Computed values

PbSnF$_4$ in No. 166 was studied in r2SCAN, where its formation energy equals -2.4 eV/atom.
GeBrF in No. 62 was studied in r2SCAN+rVV10, where its formation energy equals -1.3 eV/atom.
YSbTe in No. 129 was studied in rev-vdW-DF2, where its formation energy equals -1.1 eV/atom.
Pb2MgSe3 in Imm2 was studied in rev-vdW-DF2, where its formation energy equals -0.8 eV/atom.
Sr$_2$PtBi in No. 139 was studied in r2SCAN+rVV10, where its formation energy equals -0.8 eV/atom.
Within r2SCAN, LiGe in No. 166 is found to have a formation energy of -0.2 eV/atom.
YTeCl in Pmmn was studied in r2SCAN+D4, where its formation energy equals -2.1 eV/atom.
Within r2SCAN+rVV10, NaWO$_2$N in No. 26 is found to have a formation energy of -1.8 eV/atom.
Within r2SCAN+rVV10, MnCl3 in Cc is found to have a formation energy of -1.4 eV/atom.
TlAuCl4 in P4/mcc was studied in r2SCAN+rVV10, where its formation energy equals -0.7 eV/atom.
CaIr$_2$Si$_2$ in No. 139 was studied in r2SCAN, where its formation energy equals -1.0 eV/atom.
Within r2SCAN, AlRhO$_3$ in No. 194 is found to have a formation energy of -2.1 eV/atom.
CaCu$_4$Zn$_2$ in No. 139 was studied in r2SCAN, where its formation energy equals -0.1 eV/atom.
Within r2SCAN, HoMgSiH in P4/nmm is found to have a formation energy of -0.6 eV/atom.
AcNiSn in I41md was studied in r2SCAN, where its formation energy equals -0.6 eV/atom.
Within r2SCAN, beta-Mo$_2$N is found to have a formation energy of -0.3 eV/atom. Experimentally, it has a formation enthalpy of -81.9 kJ/mol (at 298 K, by combustion calorimetry).